Calculated properties

With DFT-HSE06, we obtain for AgBaSn₃ (No. 107) (on the lattice of BaCuSn3) a calculated Eg of 0.00 eV. With optB88-vdW, we obtain for HfS₅TeTiZr (No. 1) (remark: doubtful: it includes the strain energy of another functional's geometry) a ΔHf of -1.53 eV/atom. With DFT-HSE06, we obtain for CuNiSn₂ (No. 164) a D(E) averaged from about 0.4 eV below to about 0.4 eV above EF of 0.329 states/eV per atom. As measured, HfO4Ti (orthorhombic, Pbcn) has an optical gap of 3.42 eV (film, annealed, indirect allowed transition, XPS Hf:Ti 0.38:0.62, optical absorption). Calculations on HfO₄Ti (No. 109) (+2.4% uniaxial strain along [001]) with DD-PBE0+SOC yield a calculated Eg of 4.01 eV. Calculations on SrPtO3 (Imma) (+2% biaxial strain in the (100) plane) with DFT-HSE06 yield a calculated direct gap Eg,dir of 1.470 eV, a ΔE vs. the undeformed cell of 10.39 meV atom⁻¹ and an average of the two in-plane principal stresses (tension taken as positive) of 6.584 GPa. Calculations on O₂Se (No. 43) with DFT-HSE06 yield a calculated direct gap Eg,dir of 4.755 eV. With PET-MAD-S 1.6 (machine-learned potential), we obtain for Al₃In₂P₅ (No. 119) (at 3 GPa) a softest optical mode frequency at q = 0 (negative if unstable) of 58.68 1/cm. Calculations on CoGaMn₂ (No. 216) (+3.6% biaxial strain in the (001) plane, other dimensions held) with DFT-PBEsol (remark: doubtful; without LO-TO splitting) yield a highest Γ-point phonon frequency of 257 1/cm. Calculations on Nb₂Si₂V (No. 127) with DFT-r2SCAN yield an ab-plane electron-phonon resistivity at 300 K of 39.09 μΩ-cm, a phonon-limited resistivity along the c axis at 300 K of 84.94 μΩ-cm, a λ of 0.514 and a mean free path le of conduction electrons at 300 K of 3.213 nm. Calculations on AsB₄NP₂ (No. 160) with DFT-PBEsol yield a ΔHf of -0.16 eV/atom. Calculations on Cd₂O₄Si (No. 122) (on the lattice of Zn2SiO4) with DFT-r2SCAN yield a softest optical mode frequency at q = 0 (negative if unstable) of 34.86 1/cm. Calculations on Fe₂NiPt₅ (No. 139) with HSEsol yield a net spin moment of 1.36 μ_B/atom. With DFT-r2SCAN, we obtain for Ta2TiCo9 (P-3m1) (+1.5% biaxial strain in the (0001) plane) an a of 5.141 angstrom, a unit-cell edge length c of 6.154 angstrom, a theoretical density of 11.08 g/cc, a mean nearest-neighbour distance of 2.520 angstrom, a shortest bond length from Co to its first coordination sphere of 2.513 angstrom and a distance from Co to its farthest first-shell neighbor of 2.589 angstrom. As measured, CdO4Zn3 (alloy, P63mc) has a band gap of 2.46 eV (film, near-band-edge luminescence). Calculations on CdO₄Zn₃ (No. 160) (-1.6% biaxial strain in the (11-20) plane) with DFT-HSE06 yield a calculated direct gap Eg,dir of 1.675 eV, a ΔE vs. the undeformed cell of 4.196 meV atom⁻¹ and an average of the two in-plane principal stresses (tension taken as positive) of -3.194 GPa. With DFT-r2SCAN, we obtain for Ag₃As₂O₈Sc (No. 12) (at 8 GPa) (remark: doubtful: two programs disagree under PBEsol) a calculated Eg of 1.46 eV. With LDA+U, we obtain for CaMo2O4 (I41/amd) a net spin moment of 0.00 μ_B/atom.